DFT results

crystal & symmetry & system & method & remark & calculated bandgap [eV] & expt. \\
\hline
HfZr2VTe8 & P2/m & - & r2SCAN+D3(BJ) & - & 0.0 & - \\
cubic Laves phase W$_2$Hf & - & fixed TaW$_2$ cell & r²SCAN & - & 0.0 & - \\
C9H8BrNO & P-1 & at 8 GPa & r2SCAN0 & - & 4.6 & - \\
BaGa6 & Cmcm & - & LDA & - & 0.0 & - \\
SnAgFrCl$_2$F$_4$ & C2 & ε$_{biax}$ = +1.6% in the (001) plane & HSE06 & - & 4.4 & - \\
K$_4$Zn$_4$As$_2$BiSb & I4mm & - & HSE06 & - & 0.2 & - \\
La$_2$YbO$_4$I & P4/mmm & ε$_{biax}$ = +1% in the (001) plane & r²SCAN & 4f levels left out & 3.1 & - \\
InBa$_2$Te$_4$ & P2$_1$/m & - & WC & - & 0.0 & - \\
La2Ti2SiO9 & C2/m & - & evGW@r2SCAN & - & 5.6 & - \\
In$_2$Cu$_2$Pd$_3$ & R$\bar{3}$m & ε$_{biax}$ = +1% in the (0001) plane & HSEsol & - & 0.0 & - \\
Au3Li7 & C2/m & - & HISS & - & 0.0 & - \\
NiNb$_7$ & R$\bar{3}$m & ε_[11$\bar{2}$0] = -0.5%, uniaxial & GGA-PBEsol & - & 0.0 & - \\
LiCaCl3 & Cmc21 & - & HSE06+D3 & - & 6.8 & - \\
Ag$_2$CuFr$_3$Sb$_2$ & C2/m & - & HSE06 & - & 1.7 & - \\
PbSnCaSrTe$_4$ & P2/m & ε_[010] = +1%, uniaxial & GGA-PBEsol & - & 1.1 & - \\
RuScZr & Pmmm & - & GGA-PBEsol & - & 0.0 & - \\
Pt$_3$Fe$_4$Mn & Pmm2 & fixed MnFe$_4$Ni$_3$ cell & HSEsol & doubtful: the cell isn't fully relaxed & 0.0 & - \\
HfAg$_2$SeO$_6$ & Fm$\bar{3}$m & fixed Ag$_2$HfTeO$_6$ cell & QSGW & - & 3.0 & - \\
ZrTe$_2$ & P6$_3$mc & ε_[11$\bar{2}$0] = +2.4%, uniaxial & HSE06+D3(BJ) & - & 0.0 & - \\
ULi$_4$Na$_2$O$_6$ & P$\bar{3}$m1 & - & HSE06 & - & 3.9 & - \\
As2Ge3S3Te3 & R3m & on the lattice of Sc2Ge3S3Te3 & HSE12s & - & 0.0 & - \\
SiGeO4 & Cmmm & - & GW (G₀W₀@PBE) & - & 5.3 & - \\
Hg$_5$Mg$_5$SrBa & Pmmm & - & AM05 & - & 0.0 & - \\
Mg$_2$PN$_3$ & Cmc2$_1$ & ε_[001] = +1.5%, uniaxial & GGA-PBEsol & - & 3.6 & unstrained Mg2PN3 (Cmc21): band gap = 5.0 eV (powder, diffuse reflectance) \\